First-principles data

Calculations on a neutral Cd vacancy in CdZnO2 in P-4m2 (under -2.4% of biaxial strain in the (001) plane (on the ordered crystal's own axes), 32-atom cell) with DFT-PBE (remark: doubtful: the moment doesn't fit the electron count, so bands are partly filled on this k-mesh) yield a cell spin magnetic moment of 1.736 Bohr magnetons and a largest atomic spin magnetic moment of 0.273 Bohr magnetons. Calculations on the (11-20) surface plane of PtSeTe in P3m1, trigonal (5.9-Å-thick slab) with DFT-PBE yield a surface formation energy of 0.7 J/m2. Calculations on NiLaSi2 in Cmcm, orthorhombic with DFT-r2SCAN yield an a-axis length of 4.224 Å, a unit cell dimension b of 16.62 Å, a c-axis length of 4.095 Å, a D_calc of 5.862 g/cm³, a mean distance to the closest neighbouring atom of 2.538 Å and a separation of the closest pair of atoms of 2.337 Å. Calculations on AlGa2Li3O6 in C2/m, monoclinic with HSE06@PBE yield a theoretical minimum direct band gap of 6.785 eV. With r2SCAN+rVV10, we obtain for Cd5S2Se2Te in I-4m2, tetragonal an electron band mass of 0.10 m_0. Calculations on a substitutional Ag impurity at the Na site in sodium ferrite in C2/m, monoclinic (1 in every 8 substituted) with DFT-PBEsol yield a cell spin magnetic moment of 0.003 Bohr magnetons and a largest atomic spin magnetic moment of 3.907 Bohr magnetons. Calculations on an isolated sheet of PdPtSe2TeS with DFT-PBEsol (remark: doubtful) yield a valence band maximum below the vacuum level of 5.3 eV. Calculations on the (1 1 0) surface plane of B2 YMg (16.1-Å-thick slab) with DFT-r2SCAN yield a near-Fermi-level density of states (DOS, window half-width ≈ 0.2 eV) of 1.246 states/eV per atom. Calculations on GaInSe2 in P6_3mc, hexagonal with PET-OMat-S+D3(BJ) (machine-learned potential) yield an E_f of -0.5 eV atom⁻¹. Calculations on the (010) surface of W2MoSi6 in Fmmm (7.9 Å film) with DFT-PBEsol yield a work function Φ of 4.5 eV. Calculations on NiNaKF6 in F-43m, cubic with DFT-PBE yield a V/N of 14 A^3/atom. Experimentally, the (110) surface of GaSb (F-43m) has an ionisation energy of 4.91 eV ((110) face). With TPSS, we obtain for the (110) surface of zinc-blende GaSb in F-43m (4.4 Å film) a valence band maximum below the vacuum level of 4.8 eV. Calculations on W2NbTaSSe7 in Pm, monoclinic with GFN1-xTB (tight binding) yield a near-Fermi-level density of states (DOS, window half-width ≈ 0.4 eV) of 0.477 states/eV per atom, a GH of 24.66 GPa, an E_Hill of 64.42 GPa, a Γ-point frequency of the computational cell's topmost phonon branch of 387.6 cm-1 and an isotropic Poisson ratio (VRH) of 0.306. Calculations on Nb3Ta2CN4 in I4/mmm, tetragonal with PET-OMat-S (machine-learned potential) yield an elastic modulus C44 of 76.80 GPa. Calculations on Nb6C5N in P-31m, trigonal with AM05 yield a near-Fermi-level density of states (DOS, window half-width ≈ 0.4 eV) of 0.435 states/eV per atom and an E_mix (ref. NbN and NbC, both P63/mmc) of -10.44 meV atom⁻¹. Calculations on a neutral vacant Sc site (site 1 of 3) in Sc5YN6 in P2/m, monoclinic (24-atom supercell) with DFT-r2SCAN (remark: doubtful: the moment doesn't fit the electron count, so bands are partly filled on this k-mesh) yield a theoretical maximum gap around the Fermi energy of 0.823 eV and a theoretical E_LUMO − E_HOMO of 0.000 eV. Calculations on a neutral vacant Mg site (site 1 of 2) in SnMg2SiN4 in I-4, tetragonal (32-atom supercell) with HSE06@PBE yield a theoretical E_LUMO − E_HOMO of 1.694 eV, a cell spin magnetic moment of 2 Bohr magnetons and a largest atomic spin magnetic moment of 0.176 Bohr magnetons. With HSE06@PBE, we obtain for an isolated sheet of GaIn3Se3S in Cm, monoclinic (1-layer slab) an electron affinity χ of 4.2 eV. Calculations on an isolated sheet of MoWSe4 in C2/m, monoclinic (1-layer slab) with PBE+D3(BJ) yield an electron affinity χ of 3.6 eV. Calculations on Zr on a lattice site in hafnium metal in Cmcm, orthorhombic (doped with 12.5% zirconium and biaxially strained by +0.75% in the (10-10) plane) with DFT-PBEsol yield an a-axis length of 3.180 Å, a unit cell dimension b of 5.450 Å, a c-axis length of 5.027 Å, a ⟨d⟩ from the doped site to its 12 NNs of 3.137 Å and a volume change per atom of 0.197 %. With DFT (LDA), we obtain for Pb substituting for Pt in PtNiSi2 in P4mm (12.5% Pb) a near-Fermi-level density of states (DOS, window half-width ≈ 0.4 eV) of 0.399 states/eV per atom. With DFT-PBE, we obtain for the (11-20) surface plane of CuPt-type GaInAs2 (4.2-Å-thick slab) an electron affinity χ of 3.4 eV. With DFT-PBE, we obtain for the (1 0 0) surface plane of mercury(II) telluride in I-4m2, tetragonal (8.8-Å-thick slab) a near-Fermi-level density of states (DOS, window half-width ≈ 0.2 eV) of 0.369 states/eV per atom. With DFT-PBEsol, we obtain for NiAs-type platinum monobismuthide in P6_3/mmc, hexagonal an E_f of -0.3 eV atom⁻¹. With PBE+D3(BJ), we obtain for an isolated sheet of ScYCl2 in P2/m, monoclinic (1-layer slab) a work function Φ of 4.5 eV. In the lab, Zr (hcp, P63/mmc) shows a work function of 4.1 eV (298.15 K). With BLYP, we obtain for the (11-20) surface plane of alpha-zirconium in P6_3/mmc, hexagonal (9.6-Å-thick slab) a work function Φ of 2.8 eV. Calculations on the (11-20) surface of α-NiS in P63/mmc (6.8 Å film) with PET-OMat-S (machine-learned potential) yield a surface formation energy of 0.3 J/m2. With PBE+D3, we obtain for InAl5P6 in P31m, trigonal a hole effective mass (harmonic mean over directions) of 0.405 m_0. With DFT-PBEsol, we obtain for Pb substituting for Sb (site 2 of 2) in hexagonal GeSb4Te7 in P-3m1 (1 in 12) a theoretical E_LUMO − E_HOMO of 0.000 eV. With PET-MAD-S 1.6 (machine-learned potential), we obtain for Nb2Zr2TiHfN6 in Amm2, orthorhombic (remark: doubtful: the cell and its end members may not have kept one structure) an E_mix (ref. HfZrNbN3 and TiZrNbN3, both I4mm) of 5.874 meV atom⁻¹. Calculations on Ga4PNAs2 in Pm, monoclinic with DFT-PBE yield a theoretical E_gap of 0.0 eV. In experiments on BN (hexagonal, P63/mmc), the band gap is 6.0 eV. Calculations on w-boron nitride in P6_3mc, hexagonal with HSE06@PBE yield a theoretical E_gap of 6.6 eV.